Computed values

DFT-HSE06 run on Ba5SrZn2 in No. 139 finished: cell volume per atom = 49.3 Å³/atom
ωB97X run on Li2AgPSe2S2 in Fmm2 finished: calculated energy gap = 7.42 eV
DFT-HSE06 run on Sc3Zr in No. 139 finished: cell volume per atom = 24.4 Å³/atom
OFR2 run on TaRh2Al in No. 123 finished: density of states within about 0.2 eV of the Fermi energy = 0.497 states/eV per atom, average Fermi velocity = 5.964 10⁵ m/s
PET-OMat-S (machine-learned potential) run on BaSrZn2Sn2 in No. 164 finished: stiffness matrix element C44 = 24.95 GPa, Hill-averaged Poisson ratio = 0.214, isotropic aggregate VP = 3.500 km/s, polycrystalline transverse sound velocity = 2.111 km/s, Debye temperature from elastic wave velocities = 222.6 K
DFT-HSE06 run on Ni4CuAl3 in No. 123 (remark: doubtful: it includes the strain energy of another functional's geometry) finished: formation energy = -0.53 eV/atom
DFT-r2SCAN run on LuAlCO in R-3m finished: formation energy = -1.92 eV/atom
DFT-r2SCAN run on VTa2Mo in No. 123 finished: room-temperature resistivity = 15.5 μΩ-cm
DFT-HSE06 run on alpha-lanthanum sulfide finished: lattice parameter a = 7.596 Å, lattice parameter b = 4.147 Å, unit-cell parameter c = 15.87 Å, density = 4.970 g/cm^3, mean nearest-neighbour distance = 2.883 Å, average distance between S and its 5 nearest neighbours = 2.982 Å; vs observed: a = 7.66, b = 4.22, c = 15.95 Å (diffraction, on the paper's own axes), density = 4.9 g/cm³ (α, pycnometry)
DFT-r2SCAN run on LaCo2Ag in No. 123 (remark: doubtful: the cells may be in different spin or electronic states, so their differences needn't come from the stated change) finished: density of states within about 0.2 eV of the Fermi energy = 0.674 states/eV per atom, spin polarisation near the Fermi level = -77.13 %, max. atomic spin moment ms = 1.189 μ_B
HSE06+BSE run on Sr2BiSbO6 in R-3 finished: refractive index at λ = 589 nm from the Bethe–Salpeter equation = 2.334
DFT-r2SCAN run on CuMnAs in No. 129, -3% (001) biaxial strain, out-of-plane dimension fixed (remark: not the ground state; doubtful: it relaxed to a cell whose proportions differ from the given one's by over 8%) finished: density of states within about 0.2 eV of the Fermi energy = 0.429 states/eV per atom, spin polarisation near the Fermi level = -26.55 %, max. atomic spin moment ms = 4.028 μ_B, strain energy Es = 16.08 meV per atom, mean in-plane stress σ∥ (positive = tensile) = -5.727 GPa; vs observed: CuMnAs (tetragonal Cu2Sb type, P4/nmm): ordered moment = 3.6 μB (film, for Mn, 300 K, neutron diffraction)
DFT-r2SCAN run on Ba2GeSe4 in No. 40 finished: low-frequency dielectric constant = 11.2
DFT-PBEsol run on FeCo2Sb in No. 139, -1.5% (001) biaxial strain, out-of-plane dimension fixed finished: mean nearest-neighbour distance = 2.541 Å, minimum first-shell distance around Fe = 2.541 Å, maximum distance from Fe to its first-shell neighbors = 2.711 Å
TASK run on MgCdZnO3 in P3m1, -1% biaxial strain in the (0001) plane finished: calculated direct band gap = 1.792 eV
AM05 run on Ba3Ca3BiSb2H3 in R32 finished: cell volume per atom = 28.0 Å³/atom
MACE-MPA-0 (machine-learned potential) run on Co2PdPt5 in I4/mmm (remark: without LO-TO splitting) finished: highest Γ-point phonon frequency = 225 cm-1
DFT-PBEsol run on LiAgB2Te4 in No. 82 finished: minimum optical phonon frequency ω_min at the Γ point (imaginary modes negative) = 43.53 cm-1, average high-frequency dielectric constant = 9.820, long-wavelength refractive index n∞ averaged over polarisation directions = 3.134
PET-OMAD-S (machine-learned potential) run on GaAl3PN2As in No. 6 finished: cell volume per atom = 15.3 Å³/atom
DFT (LDA) run on scandium aluminate in No. 167 finished: formation energy = -3.63 eV/atom
DFT-HSE06 run on WSn in No. 191, lattice parameters set to VSn values finished: calculated energy gap = 0.00 eV
r2SCAN+D3(BJ) run on Re2S3Se in No. 6 finished: density = 8.233 g/cm^3, mean nearest-neighbour distance = 2.398 Å, lattice parameter a = 5.828 Å, lattice parameter b = 3.054 Å, angle β between the conventional lattice vectors a and c = 106.6 degrees, Re-site bond length averaged over the 6 nearest neighbours = 2.429 Å
DD-RSH-CAM run on Zn2SiO4-III in Pnma, +3% shear strain between [001] and [010] finished: calculated direct band gap = 7.078 eV; vs observed: unstrained Zn2SiO4 (willemite, R-3): band gap = 5.4 eV
rVV10 run on HfZrTiS2Se4 in Cm finished: frequency of the highest optical mode at Γ in the computed cell = 300.8 cm-1
DFT-r2SCAN run on LiLu2RuO6 in No. 14, -2.4% strain applied along the [010] axis finished: cell volume per atom = 10.9 Å³/atom
DFT-HSE06 run on NiAl4 in R-3m (remark: without LO-TO splitting) finished: highest Γ-point phonon frequency = 362 cm-1
DFT-PBEsol run on Sn3Ge3S2Se2Te2 in No. 8 (remark: doubtful: differences from other cells or methods may come from unequal k-meshes, smearings or other settings) finished: frequency of the highest optical mode at Γ in the computed cell = 214.5 cm-1
DFT-HSE06 run on Mo3Ru in No. 71 finished: cell volume per atom = 14.9 Å³/atom
r2SCAN+rVV10 run on Sb2SSeTe in P21/m (remark: doubtful: it includes the strain energy of another functional's geometry) finished: formation energy = -0.23 eV/atom
TPSS run on LuBiO3 in No. 148, at 2 gigapascals finished: calculated direct band gap = 2.623 eV
HSE06+D3(BJ) run on Ta2CdCl6 in No. 12 finished: formation energy = -1.11 eV/atom
DFT-PBEsol run on MgZn4O5 in No. 139, (100) plane strained biaxially by +1.5% (remark: without LO-TO splitting) finished: highest Γ-point phonon frequency = 530 cm-1